With BEEF-vdW, we obtain for TiAg2In [P2/m] a volume of 19.3 Å³/atom.

With HSE06, we obtain for InB₃As₄ [P4̄m2, tetragonal] a formation energy of 0.06 eV/atom.

Calculations on ordered CsMg₀.₅Zn₀.₅As₀.₇₅P₀.₂₅ [Fmm2, orthorhombic] with OFR2 (remark: doubtful: it includes the strain energy of another functional's geometry) yield a formation energy of -0.61 eV/atom.

With r2SCAN, we obtain for InAl₄As₃Bi₂ [Imm2, orthorhombic] a bulk modulus of 58 GPa.

Calculations on TlGaCl₂F₄ [C2/m, monoclinic] with PBEsol (remark: doubtful: the cell and its end members may not have kept one structure) yield an energy of mixing from TlGaF6 and TlGaCl6 in the R-3 structure of 13.19 meV/atom.

Calculations on SrO₂ [Cmcm, orthorhombic] with PBEsol (remark: without LO-TO splitting) yield a highest zone-center phonon frequency of 898 cm-1. In experiments on SrO2 (I4/mmm), the highest zone-centre phonon is 865 cm⁻¹ (powder, Raman).

Calculations on Ga5Al3Sb8 [Amm2] with LDA yield a computed band gap of 0.31 eV.

Calculations on rock-salt AlP [Fm3̄m, cubic] with HISS yield a density of states within about 0.2 eV of the Fermi level of 0.210 states/eV per atom and a mean Fermi velocity of 6.800 10⁵ m/s.

With r2SCAN, we obtain for TiRuNiAl [F4̄3m, cubic] (remark: without LO-TO splitting) a highest zone-center phonon frequency of 328 cm-1.

With r²SCAN+D4, we obtain for BiGaO₃ [Cm, monoclinic] a hole mass (harmonic mean over directions) of 0.912 m_e.

Calculations on GaAl₃N₃Sb [Cm, monoclinic] with r²SCAN+SOC (remark: doubtful) yield a density of states within about 0.2 eV of the Fermi level of 0.344 states/eV per atom.

With r2SCAN, we obtain for Sc₂InAl₃N₆ [Pm, monoclinic] a formation energy of -1.31 eV/atom.

With AM05, we obtain for δ′-Ti₂N (-1% (001) biaxial strain) a density of states within about 0.2 eV of the Fermi level of 0.406 states/eV per atom.

Calculations on Ca₂AlSbO₆ [C2/m, monoclinic] with PBEsol (remark: without LO-TO splitting) yield a highest zone-center phonon frequency of 773 cm-1.

With HSE06, we obtain for Hf₂NbC₃ [P3̄m1, trigonal] (uniaxial strain ∥ [0001]: -0.8%) a volume of 11.9 Å³/atom.

Calculations on FrBaF₃ [Pm3̄m, cubic] with HSE06 yield a computed band gap of 6.86 eV.

With r²SCAN+D3(BJ), we obtain for CaN₂Cl₂ [C2/m, monoclinic] (+2.4% (001) biaxial strain) a lowest optical phonon at the zone centre (negative if imaginary) of 37.09 cm⁻¹.

With r2SCAN, we obtain for Sc₃In₃HfSe₈ [R3̄m, rhombohedral] a formation energy of -1.42 eV/atom.

With PBEsol, we obtain for Cs2ThPbSeS3 [Pm] a mean electron effective mass of 0.64 m_e.

Calculations on ordered CdS₀.₄Te₀.₆ [I4̄m2, tetragonal] with PBEsol yield a formation energy of -0.46 eV/atom.

With PBEsol, we obtain for CdPdAu₆ [I4/mmm, tetragonal] a bulk modulus of 164 GPa.

Calculations on ordered Ga₀.₂₅Al₀.₇₅P₀.₇₅Sb₀.₂₅ [Cm, monoclinic] with GFN1-xTB (tight binding) yield a bulk modulus of 71 GPa.

With PBEsol, we obtain for ordered MgTe₀.₂₅Se₀.₇₅ [Pm3̄m, cubic] a mean lattice thermal conductivity at 300 K of 4.885 W/(m K) and a mean lattice thermal conductivity at 300 K with a single isotope of each element of 4.930 W/(m K).

With PBEsol, we obtain for L12 NbRu₃ (uniaxial strain ∥ [001]: +2%) (remark: without LO-TO splitting) a highest zone-center phonon frequency of 210 cm-1.